First-principles data

According to r2SCAN+D3(BJ)-ATM, LaCuOTe in P4/nmm, No. 129 (remark: without LO-TO splitting) has a top zone-centre optical mode of 413 1/cm.
At the PET-OMat-S (machine-learned potential) level, NaAgZnS2 in P3m1 (remark: without LO-TO splitting) shows a top zone-centre optical mode of 254 1/cm.
At the hybrid DFT (HSE06) level, Pd₂InHf in P4/mmm, No. 123 (remark: without LO-TO splitting) shows a top zone-centre optical mode of 162 1/cm.
According to SG4, CsNaPH in P3m1 (at 2 GPa) (remark: without LO-TO splitting) has a top zone-centre optical mode of 2168 1/cm.
According to PET-MAD-S 1.6 (machine-learned potential), SrIrCuZn in R3m, No. 160 (-1.5% uniaxial strain parallel to [11̄00]) (remark: without LO-TO splitting) has a top zone-centre optical mode of 249 1/cm.
At the DFT (PBEsol) level, CsCuSe in Cmcm, No. 63 (-2.4% uniaxial strain parallel to [100]) (remark: without LO-TO splitting) shows a top zone-centre optical mode of 338 1/cm.
According to DFT (PBEsol), Ta₆Cr₂MoCo₃ in Immm, No. 71 (remark: without LO-TO splitting) has a top zone-centre optical mode of 270 1/cm.
According to rVV10, NiAlF₆ in C2/m, No. 12 (cell parameters taken from PtAlF₆) (remark: without LO-TO splitting) has a top zone-centre optical mode of 551 1/cm.
According to DFT (PBEsol), ordered Ga₀.₂₅Al₀.₇₅N in R3̄m, No. 166 (+1.5% uniaxial strain parallel to [11̄00]) (remark: without LO-TO splitting) has a top zone-centre optical mode of 798 1/cm.
According to DFT-LDA, HfRuCoAl in F4̄3m, No. 216 (remark: without LO-TO splitting) has a top zone-centre optical mode of 311 1/cm.
At the PET-OMat-S (machine-learned potential) level, TaPd₆In in P4/mmm, No. 123 (remark: without LO-TO splitting) shows a top zone-centre optical mode of 207 1/cm.
At the PET-OMat-S (machine-learned potential) level, orthorhombic WP ((010) biaxial strain, ε = -1%) (remark: without LO-TO splitting) shows a top zone-centre optical mode of 419 1/cm.
At the PET-OMAD-S (machine-learned potential) level, Nb₃Ru in P4/mmm, No. 123 (remark: without LO-TO splitting) shows a top zone-centre optical mode of 232 1/cm.
According to DFT-LDA, WMoIrCo in Pmmm (remark: without LO-TO splitting) has a top zone-centre optical mode of 240 1/cm.
At the HSE12 level, BeZn₃TeS₃ in R3m, No. 160 (remark: without LO-TO splitting) shows a top zone-centre optical mode of 507 1/cm.
At the hybrid DFT (HSE06) level, TiNbN₂ in Pmma, No. 51 (remark: without LO-TO splitting) shows a top zone-centre optical mode of 720 1/cm.
At the DFT (PBEsol) level, CsLiHgTe₂ in I4̄m2, No. 119 (remark: without LO-TO splitting) shows a top zone-centre optical mode of 265 1/cm.
According to rev-vdW-DF2, ordered Cd₀.₅Zn₀.₅S₀.₅Se₀.₅ in P6̄m2, No. 187 (remark: without LO-TO splitting) has a top zone-centre optical mode of 246 1/cm.
According to EAM (force field), TiTa2Mo3 in Cmm2 (remark: without LO-TO splitting) has a top zone-centre optical mode of 275 1/cm.
According to MACE-MPA-0 (machine-learned potential), La₂Co₄ZnGe₃ in P4̄m2, No. 115 (remark: without LO-TO splitting) has a top zone-centre optical mode of 248 1/cm.
According to DFT (r2SCAN), scheelite-type SrMoO4 in I41/a (remark: without LO-TO splitting) has a top zone-centre optical mode of 902 1/cm. As measured, it has a highest zone-centre phonon of 887 cm⁻¹ (powder, Raman).
According to MACE-MPA-0 (machine-learned potential), ordered CsSnCl₂.₅I₀.₅ in Amm2, No. 38 ((001) biaxial strain, ε = +2%) (remark: without LO-TO splitting) has a top zone-centre optical mode of 258 1/cm.
According to DFT (r2SCAN), GaAlNP in P3m1 (remark: without LO-TO splitting) has a top zone-centre optical mode of 731 1/cm.
At the hybrid DFT (HSE06) level, ordered In₀.₅Al₀.₂₅Ga₀.₂₅Se in I4̄2m, No. 121 (remark: without LO-TO splitting) shows a top zone-centre optical mode of 377 1/cm.